EV93 gives AuCuSO [R3m] (on the lattice of LaCuSO) a DOS near EF (about ±0.2 eV) of 0.680 states/eV per atom and a Fermi velocity averaged over the Fermi surface of 2.827 10⁵ m/s.
AM05 gives Mo₄GaGeC₂ [No. 187] (-4.5% uniaxial strain along [0001]) a DOS near EF (about ±0.2 eV) of 0.520 states/eV per atom.
r2SCAN meta-GGA predicts that ZrAlNi6 [P4/mmm] has a DOS near EF (about ±0.2 eV) of 0.789 states/eV per atom, a VRH shear modulus G of 82.65 GPa, an E_VRH of 217.1 GPa, an elastic stiffness c11 of 330.4 GPa, an elastic stiffness c12 of 91.28 GPa and an elastic stiffness c13 of 158.9 GPa.
BEEF-vdW gives CoNi₃Si₄ [No. 146] a DOS near EF (about ±0.2 eV) of 0.276 states/eV per atom.
GGA-PBEsol predicts that ordered Cs₀.₅K₀.₅TlPb [No. 99] (remark: doubtful: the k-mesh, or the interpolation on it, may be too coarse) has a DOS near EF (about ±0.2 eV) of 0.339 states/eV per atom.
r2SCAN meta-GGA predicts that Co2HfSi2 [I4/mmm] (remark: doubtful: the average over energy may be far from the value at the Fermi level itself, and can even change the other way) has a DOS near EF (about ±0.2 eV) of 0.431 states/eV per atom.
TM gives YMn2B6 [Immm] a DOS near EF (about ±0.2 eV) of 0.400 states/eV per atom, a spin polarisation near the Fermi level of -24.27 % and a max. atomic spin moment ms of 1.159 Bohr magnetons.
r²SCAN+SOC predicts that MnGe [No. 221] (on the lattice of MnSi) has a DOS near EF (about ±0.2 eV) of 0.801 states/eV per atom, a max. atomic spin moment ms of 0.911 Bohr magnetons and a maximum absolute local orbital moment of 0.016 Bohr magnetons. In the lab, unstrained MnGe (B20, P213) shows an ordered moment of 1.81 μB (for Mn, neutron powder diffraction).